Within DFT-PBEsol, LiF [Fm-3m] (uniaxial [001] strain of +1.5%, laterally clamped) is found to have a mean nearest-neighbor separation of 2.003 Å, a minimum distance from Li to its nearest neighbors of 2.003 Å and a distance from lithium to the furthest atom in its first coordination sphere of 2.033 Å.

half-Heusler PtHfGe [F-43m] was studied in DFT-r2SCAN, where its electron effective mass m* equals 1.00 mₑ.

Within DFT-PBEsol, MgAuSn [P63mc] is found to have a calculated band-gap energy of 0.00 eV.

Within DFT-PBEsol, Na2Te [Fm-3m] (at 4.5 GPa) is found to have a calculated direct gap Eg,dir of 2.466 eV.

delafossite GaCuO2 [R-3m] (+1% (0001) biaxial strain) was studied in DFT-PBEsol (remark: doubtful), where its κL,c(300 K) equals 37.36 W/(m K).

Zn3Ti [Fm-3m] was studied in PET-OMat-S (machine-learned potential) (remark: without LO-TO splitting), where its highest Γ-point phonon frequency equals 227 cm-1.

cassiterite (SnO2) was studied in DFT-PBEsol (remark: without LO-TO splitting), where its highest Γ-point phonon frequency equals 735 cm-1. When SnO2 (P42/mnm) is measured, the highest zone-centre phonon is 776 cm⁻¹ (rutile, B2g Raman).

Within DFT-PBEsol, zinc-blende GaSb [F-43m] (remark: without LO-TO splitting) is found to have a highest Γ-point phonon frequency of 220 cm-1. Measurements on it find a highest zone-centre phonon of 225.6 cm⁻¹ (zinc blende, Raman scattering).